DFT results

PET-OMAD-S (machine-learned potential) predicts that ScZrV2Sb2 [I4mm] (remark: without LO-TO splitting) has a highest zone-center phonon frequency of 276 cm-1.

Experiment gives unstrained CaF2 (fluorite, Fm-3m) a highest zone-centre phonon of 320 cm⁻¹ (Raman spectroscopy). PBEsol predicts that calcium fluoride (CaF2) [Fm-3m] (+0.75% axial strain in the [110] direction) (remark: without LO-TO splitting) has a highest zone-center phonon frequency of 319 cm-1.